PdFe2 (C2/c) / EAM (force field) / shear modulus (Hill average): 44.60 GPa / Young's modulus (Hill average): 122.3 GPa / Poisson's ratio (Hill average): 0.371 / longitudinal speed of sound in a polycrystal: 4.802 km/s / transverse speed of sound in a polycrystal: 2.176 km/s / elastic Debye temperature: 312.1 K
In2GaAlSe6 (P-6m2) / PBEsol (remark: doubtful) / shear modulus (Hill average): 19.35 GPa / Young's modulus (Hill average): 52.80 GPa / elastic constant C11: 86.21 GPa / elastic constant C12: 69.37 GPa / elastic constant C13: 37.42 GPa / elastic constant C33: 122.3 GPa
FePd3 (P4/mmm) / PET-OMat-S (machine-learned potential) (remark: not the ground state) / shear modulus (Hill average): 56.49 GPa / Young's modulus (Hill average): 147.6 GPa / elastic constant C11: 215.7 GPa / elastic constant C12: 56.92 GPa / elastic constant C13: 105.6 GPa / elastic constant C33: 178.1 GPa
Ga4Te2SeS (P3m1) / MACE-MPA-0+D3(BJ) (machine-learned potential) / shear modulus (Hill average): 17.38 GPa / Young's modulus (Hill average): 43.95 GPa / elastic constant C11: 71.18 GPa / elastic constant C12: 22.57 GPa / elastic constant C13: 15.59 GPa / elastic constant C33: 41.49 GPa
Sc3InN4 (Pm-3m) / PBE / shear modulus (Hill average): 129.9 GPa / Young's modulus (Hill average): 316.9 GPa / elastic constant C12: 115.8 GPa / elastic constant C44: 146.5 GPa / transverse speed of sound in a polycrystal: 4.937 km/s
δ-H4NBr / r²SCAN+rVV10 / shear modulus (Hill average): 13.66 GPa / Young's modulus (Hill average): 34.57 GPa / elastic constant C11: 43.96 GPa / elastic constant C12: 14.82 GPa / elastic constant C44: 13.09 GPa
MgLa6In (P4/mmm) / PET-OMAD-S (machine-learned potential) / shear modulus (Hill average): 12.97 GPa / Young's modulus (Hill average): 34.56 GPa / elastic constant C11: 49.62 GPa / elastic constant C12: 27.93 GPa / elastic constant C13: 25.91 GPa / elastic constant C33: 50.11 GPa
CsLiNb2O6 (P4/mmm) / MACE-MPA-0 (machine-learned potential) / shear modulus (Hill average): 88.57 GPa / Young's modulus (Hill average): 224.3 GPa / elastic constant C11: 286.4 GPa / elastic constant C12: 117.4 GPa / elastic constant C13: 76.19 GPa / elastic constant C33: 329.5 GPa
La3RuAl2O9 (P4/mmm) / MACE-MPA-0 (machine-learned potential) / shear modulus (Hill average): 83.95 GPa / Young's modulus (Hill average): 221.5 GPa / elastic constant C11: 335.1 GPa / elastic constant C12: 152.2 GPa / elastic constant C13: 135.2 GPa / elastic constant C33: 323.9 GPa
Mg2SiCO6 (R32) / SevenNet-l3i5+D3(BJ) (machine-learned potential) / shear modulus (Hill average): 48.48 GPa / Young's modulus (Hill average): 118.7 GPa / elastic constant C11: 175.2 GPa / elastic constant C12: 42.27 GPa / elastic constant C13: 24.38 GPa / elastic constant C33: 126.0 GPa
Zn3S2Te (P3m1) / LDA / shear modulus (Hill average): 31.83 GPa / Young's modulus (Hill average): 83.07 GPa / elastic constant C11: 120.2 GPa / elastic constant C12: 47.15 GPa / elastic constant C13: 42.22 GPa
ZrSnTe (P4/nmm), on the lattice of ZrGeTe / MACE-MPA-0 (machine-learned potential) / shear modulus (Hill average): 83.79 GPa / Young's modulus (Hill average): 215.7 GPa / elastic constant C11: 269.4 GPa / elastic constant C12: 186.3 GPa / elastic constant C13: 94.81 GPa / elastic constant C33: 250.3 GPa
thortveitite-type Lu2Si2O7 / SevenNet-l3i5 (machine-learned potential) / shear modulus (Hill average): 66.58 GPa / Young's modulus (Hill average): 174.3 GPa / Poisson's ratio (Hill average): 0.309 / longitudinal speed of sound in a polycrystal: 6.251 km/s / transverse speed of sound in a polycrystal: 3.288 km/s / elastic Debye temperature: 469.2 K; vs lab value: Young's modulus = 178 GPa
ordered HgS0.5Se0.5 (P-4m2), on the lattice of Cd2SSe / PBEsol (remark: doubtful: the k-mesh, or the interpolation on it, may be too coarse) / shear modulus (Hill average): 13.17 GPa / Young's modulus (Hill average): 37.41 GPa / elastic constant C33: 86.93 GPa / elastic constant C44: 21.54 GPa / transverse speed of sound in a polycrystal: 1.271 km/s / elastic Debye temperature: 144.8 K
ordered AlP0.75As0.25 (Amm2) / PET-OMAD-S (machine-learned potential) / shear modulus (Hill average): 40.36 GPa / Young's modulus (Hill average): 103.4 GPa / Poisson's ratio (Hill average): 0.281 / Vickers hardness (empirical estimate): 6.094 GPa / longitudinal speed of sound in a polycrystal: 6.976 km/s / transverse speed of sound in a polycrystal: 3.851 km/s
CuSn5O6 (Cm) / MACE-MPA-0 (machine-learned potential) / shear modulus (Hill average): 9.74 GPa / Young's modulus (Hill average): 26.19 GPa / Poisson's ratio (Hill average): 0.344 / longitudinal speed of sound in a polycrystal: 2.793 km/s / transverse speed of sound in a polycrystal: 1.362 km/s / elastic Debye temperature: 168.3 K
α-Ge3N4 / PET-OMAD-S (machine-learned potential) / shear modulus (Hill average): 87.41 GPa / Young's modulus (Hill average): 224.0 GPa / elastic constant C11: 291.6 GPa / elastic constant C12: 115.5 GPa / elastic constant C13: 101.4 GPa / elastic constant C33: 314.6 GPa; vs lab value: Ge3N4 (Fd-3m): shear modulus = 188 GPa (laser ultrasonics)
PbBi2TiO6 (R3) / MACE-MPA-0+D3(BJ) (machine-learned potential) / shear modulus (Hill average): 14.58 GPa / Young's modulus (Hill average): 41.18 GPa / elastic constant C11: 147.3 GPa / elastic constant C12: 129.7 GPa / elastic constant C13: 54.95 GPa / elastic constant C33: 64.64 GPa
TaMoO4 (P2_1/c) / MACE-MPA-0 (machine-learned potential) (remark: doubtful: it relaxed to a cell whose proportions differ from the given one's by over 8%) / shear modulus (Hill average): 78.30 GPa / Young's modulus (Hill average): 209.9 GPa / Poisson's ratio (Hill average): 0.340 / longitudinal speed of sound in a polycrystal: 6.533 km/s / transverse speed of sound in a polycrystal: 3.216 km/s / elastic Debye temperature: 463.7 K
TiSiC2 (P3m1) / PBEsol / shear modulus (Hill average): 75.32 GPa / Young's modulus (Hill average): 199.6 GPa / elastic constant C11: 339.4 GPa / elastic constant C12: 119.8 GPa / elastic constant C13: 114.7 GPa
Ga2AlN3 (P3m1) / PBEsol / shear modulus (Hill average): 110.2 GPa / Young's modulus (Hill average): 277.8 GPa / elastic constant C11: 375.6 GPa / elastic constant C12: 118.3 GPa / elastic constant C13: 85.00 GPa
B3 MgO / PBEsol / shear modulus (Hill average): 46.23 GPa / Young's modulus (Hill average): 123.1 GPa / energy relative to the wurtzite structure: 35.24 meV/atom / Poisson's ratio (Hill average): 0.332 / longitudinal speed of sound in a polycrystal: 8.094 km/s; vs lab value: MgO (Fm-3m): shear modulus = 128 GPa, Poisson's ratio = 0.18 (298 K); MgO (cubic, Fm-3m): Young's modulus = 320 GPa; MgO (rock salt, Fm-3m): longitudinal speed of sound = 9.696 km/s (293 K, Hill average of single-crystal constants, resonance)
ordered Mg0.5Hg0.5O (P3m1) / r²SCAN+D4 (remark: doubtful: the result may have an error that comes from the set-up or the analysis) / shear modulus (Hill average): 12.96 GPa / Young's modulus (Hill average): 38.02 GPa / elastic constant C11: 242.1 GPa / elastic constant C12: 198.2 GPa / elastic constant C13: 148.9 GPa / elastic constant C33: 254.0 GPa
Rb2Mg2SbBi (P4mm) / PET-OMat-S (machine-learned potential) / shear modulus (Hill average): 11.96 GPa / Young's modulus (Hill average): 29.50 GPa / elastic constant C11: 42.77 GPa / elastic constant C12: 8.84 GPa / elastic constant C13: 10.61 GPa / elastic constant C33: 24.61 GPa